First-principles data

1. Zr2HfGa5 (space group I4mm): PET-OMat-S (machine-learned potential) (remark: without LO-TO splitting) top zone-centre optical mode 241 1/cm
2. VMnIrNi (space group Pmmm): DFT (r2SCAN) (remark: doubtful; without LO-TO splitting) top zone-centre optical mode 280 1/cm
3. YBiO4 (space group C2/c): DFT (r2SCAN) (remark: without LO-TO splitting) top zone-centre optical mode 641 1/cm
4. CaPt2BP (space group I4mm): PET-OMat-S (machine-learned potential) (remark: without LO-TO splitting) top zone-centre optical mode 519 1/cm
5. Zr4InSnN2 (space group P-6m2): DFT (PBEsol) (remark: without LO-TO splitting) top zone-centre optical mode 525 1/cm
6. GeSi7C2 (space group R3m), -3% equibiaxial strain in (0001): DFT (r2SCAN) (remark: without LO-TO splitting) top zone-centre optical mode 760 1/cm
7. YScCdAg (space group P4mm): PET-MAD-S 1.6 (machine-learned potential) (remark: without LO-TO splitting) top zone-centre optical mode 180 1/cm
8. Y6AlGaN2 (space group Fm-3m): HISS (remark: without LO-TO splitting) top zone-centre optical mode 450 1/cm
9. ScMoN3 (space group Pmc2_1): DFT (PBEsol) (remark: without LO-TO splitting) top zone-centre optical mode 891 1/cm
10. Sc5C (space group R-3m): DFT (PBEsol) (remark: without LO-TO splitting) top zone-centre optical mode 496 1/cm
11. PdCo2Sn4 (space group R-3m): DFT (r2SCAN) (remark: without LO-TO splitting) top zone-centre optical mode 213 1/cm
12. Pb4P2IBr (space group P2/m): DFT (PBEsol) (remark: without LO-TO splitting) top zone-centre optical mode 240 1/cm
13. Hg7S5SeTe (space group R3m): MACE-MPA-0 (machine-learned potential) (remark: without LO-TO splitting) top zone-centre optical mode 203 1/cm
14. LaPdZn2Al (space group Imm2): HSEsol (remark: without LO-TO splitting) top zone-centre optical mode 275 1/cm
15. FeCo2Pt (space group P4/mmm): EAM (force field) (remark: without LO-TO splitting) top zone-centre optical mode 274 1/cm
16. Ni8AgAu (space group P2/m): DFT (r2SCAN) (remark: without LO-TO splitting) top zone-centre optical mode 298 1/cm
17. Ni2PdIn (space group P4/mmm): DFT (PBEsol) (remark: without LO-TO splitting) top zone-centre optical mode 243 1/cm
18. Al7P2As3Sb2 (space group R3m): DFT (PBEsol) (remark: without LO-TO splitting) top zone-centre optical mode 436 1/cm
19. half-Heusler HfPtPb: DFT (PBEsol) (remark: without LO-TO splitting) top zone-centre optical mode 154 1/cm
20. GdSc4 (space group I4/mmm): MACE-MPA-0 (machine-learned potential) (remark: not the ground state; without LO-TO splitting) top zone-centre optical mode 196 1/cm
21. bismuth thiochloride (BiSCl) (space group P6_3mc): rev-vdW-DF2 (remark: without LO-TO splitting) top zone-centre optical mode 265 1/cm
22. LaCuTe (space group P-6m2), at the lattice parameters of LaPdTe: rev-vdW-DF2 (remark: without LO-TO splitting) top zone-centre optical mode 156 1/cm
23. NbPt2Cu (space group P4/mmm): DFT (PBEsol) (remark: without LO-TO splitting) top zone-centre optical mode 194 1/cm
24. gamma-caesium lead triiodide (space group Pnma), -2.4% uniaxial deformation along [100], cell otherwise fixed: DFT (r2SCAN) (remark: without LO-TO splitting) top zone-centre optical mode 117 1/cm
25. TaPt (space group Cmcm), +3% (010) biaxial strain, out-of-plane dimension fixed: hybrid DFT (HSE06) (remark: without LO-TO splitting) top zone-centre optical mode 160 1/cm
26. H6O2ICl (space group R3m), -1% biaxial strain in the (0001) plane: optB88-vdW (remark: doubtful: it relaxed to a cell whose proportions differ from the given one's by over 8%; without LO-TO splitting) top zone-centre optical mode 2814 1/cm
27. Ga2Al2As3Sb (space group C2), -2% equibiaxial strain in (001): hybrid DFT (HSE06) (remark: without LO-TO splitting) top zone-centre optical mode 370 1/cm
28. ScGaAl2N4 (space group Pm): PET-MAD-S 1.6 (machine-learned potential) (remark: without LO-TO splitting) top zone-centre optical mode 776 1/cm
29. NaLa2CsTe4 (space group P2/m), at the lattice parameters of NaLa2TlTe4: hybrid DFT (HSE06) (remark: without LO-TO splitting) top zone-centre optical mode 160 1/cm
30. ZrGa2Al (space group I-4m2): DFT (PBEsol) (remark: without LO-TO splitting) top zone-centre optical mode 277 1/cm
31. β-cristobalite silicon(IV) oxide (space group I-42d), [110] axis strained uniaxially by -2%: DFT (r2SCAN) (remark: without LO-TO splitting) top zone-centre optical mode 1130 1/cm; vs experimental value: unstrained SiO2 (rutile (stishovite), P42/mnm): highest zone-centre phonon 967 cm⁻¹ (Raman scattering)
32. dimanganese boride (Mn2B) (space group I4/mcm), at the lattice parameters of Co2B: hybrid DFT (HSE06) (remark: without LO-TO splitting) top zone-centre optical mode 597 1/cm